Computed values

| Formula | Space group | System | Theory | Remark | Result | measured |
|---|---|---|---|---|---|---|
| tetragonal BeHgGe2As4 | I-42m, tetragonal | - | DFT-r2SCAN | - | formation enthalpy -0.08 eV atom⁻¹ | - |
| orthorhombic barium dimolybdate (BaMo2O7) | Cmc21, orthorhombic | - | a learned potential, harmonic, on a structure that the potential relaxed and DFT didn't | - | lowest Γ-point optical phonon frequency from a machine-learned potential (negative if imaginary) 26 cm-1; MLIP highest zone-center phonon frequency without the non-analytical correction 963 cm-1; lowest vibrational wavenumber among modes that double the unit cell (machine-learned force field, negative when imaginary) 7 cm-1; most negative phonon frequency (MLIP, 0 if no imaginary modes) 0 cm-1; highest phonon frequency from a machine-learned interatomic potential 981 cm-1; mean phonon frequency ⟨ω⟩ (MLIP) 374 cm-1 | - |
| rhombohedral SrVO3 | R-3m, rhombohedral | - | DFT-r2SCAN | - | atomic volume 11.7 Å³/atom | SrVO3 (Pm-3m): volume = 11.33 Å³/atom (diffraction) |
| tetragonal ThCo2Si2 | I4/mmm, tetragonal | - | DFT-PBEsol | - | formation enthalpy -0.85 eV atom⁻¹ | - |
| tetragonal CuMnFeO4 | P4122, tetragonal | - | DFT-r2SCAN | - | bulk modulus B 145 GPa | - |
| cubic BaMoO3 | - | - | DFT-r2SCAN | - | formation enthalpy -2.64 eV atom⁻¹ | formation enthalpy = -2.506 eV/atom (298 K) |
| tetragonal Li17MgFe18Se20S16 | I-4, tetragonal | - | r²SCAN+rVV10 | - | formation enthalpy -0.84 eV atom⁻¹ | - |
| tetragonal Rb3LiMn2InF11 | P4/nmm, tetragonal | - | r²SCAN+U | the magnetic order is undecided | maximum local moment m_max 4.22 μ_B; magnetic polarization J 0.00 T | - |
| orthorhombic CoZnB | Pnma, orthorhombic | - | DFT-r2SCAN | - | crystal density 7.78 g/cm^3; ΔE vs. competing phases 224 meV atom⁻¹; E_coh per atom 4.10 eV atom⁻¹; electronic density of states at the Fermi level N(E_F) 0.19 per eV per atom | - |
| trigonal Co2Ni(01-11) surface | P-3m1, trigonal | - | r²SCAN+rVV10 | - | work function 5.06 eV | - |
| GdIBr | P63mc | - | r²SCAN+rVV10 fit to orders | - | magnon bandwidth from energy mapping 74 meV; θ_CW (fit to energies of magnetic configurations) 714 K; magnetic ordering temperature T_ord in the mean-field approximation (energy-mapping method) 714 K | - |
| monoclinic In2SbTe2 | C2/m, monoclinic | - | r²SCAN+rVV10 | - | atomic volume 36.6 Å³/atom | - |
| monoclinic SrMnWO6 | P2/c, monoclinic | - | r²SCAN+U | - | atomic volume 13.5 Å³/atom | - |
| LiFe5O4F8 | Cmmm | - | HSE06 fit to orders, Monte Carlo | classical, and 576 K with the quantum factor | Néel point from a fit to magnetic orders with the HSE06 hybrid functional 411 K | - |
| rhombohedral MnFeSc2O6 | R3m, rhombohedral | - | r²SCAN+U | - | crystal density 4.40 g/cm^3; ΔE vs. competing phases 59 meV atom⁻¹ | - |
| CaMoO3 | Pnma | - | DFT-HSE06 | - | average altermagnetic splitting ⟨ΔE⟩ from HSE06 0.011 eV | - |
| monoclinic Bi2Ni2O5 | C2/m, monoclinic | - | r²SCAN+U+rVV10 | - | atomic volume 13.6 Å³/atom | - |
| rhombohedral Ni18AlO38 | R-3, rhombohedral | - | DFT-r2SCAN | - | crystal density 4.86 g/cm^3; E_coh per atom 4.38 eV atom⁻¹; electronic density of states at the Fermi level N(E_F) 0.32 per eV per atom | - |
| Fe5BeB2 | I4/mcm | (101) surface | DFT-r2SCAN | - | work function 4.29 eV | - |
| rhombohedral In3Ge2 | R-3m, rhombohedral | - | DFT-r2SCAN | - | total magnetic moment per atom 0.00 μ_B/atom | - |
| cubic AcPtBi | F-43m, cubic | - | DFT-r2SCAN | - | atomic volume 30.1 Å³/atom | - |
| orthorhombic YInTiO5 | Pnma, orthorhombic | - | DFT-r2SCAN | - | atomic volume 12.3 Å³/atom | - |
| orthorhombic Cu2HfS3 | Pnma, orthorhombic | spin-unpolarized | r²SCAN+rVV10 | - | calculated E_g 0.77 eV | - |
| rhombohedral YSc3O6 | R3, rhombohedral | - | DFT-r2SCAN | - | formation enthalpy -3.81 eV atom⁻¹ | - |
| tetragonal VPdCuP2 | P-4m2, tetragonal | - | r²SCAN+rVV10 | - | atomic volume 16.0 Å³/atom | - |
| V3BC2 | Cmcm | - | DFT-r2SCAN | - | formation enthalpy -0.67 eV atom⁻¹ | - |
| AgTiVO5 | C2/m | - | DFT-r2SCAN | - | crystal density 4.87 g/cm^3; ΔE vs. competing phases 38 meV atom⁻¹; E_coh per atom 5.67 eV atom⁻¹ | - |
| tetragonal Sr5CaRu3H18 | I-4m2, tetragonal | - | DFT-HSE06 | - | calculated E_g 3.65 eV | - |
| orthorhombic TaVGe2 | Pbam, orthorhombic | spin-unpolarized | DFT-r2SCAN | - | atomic volume 15.8 Å³/atom | - |
| hexagonal beryllium oxide (BeO) | P63/mmc, hexagonal | - | DFT-r2SCAN | - | atomic volume 8.4 Å³/atom | BeO (P63mc): volume = 6.90 Å³/atom (diffraction) |
| monoclinic Cu2Mg2O3 | Pm, monoclinic | - | DFT-r2SCAN | - | total magnetic moment per atom 0.00 μ_B/atom | - |
| orthorhombic Ba3SnO | Cmcm, orthorhombic | - | DFT-r2SCAN | - | total magnetic moment per atom 0.00 μ_B/atom | - |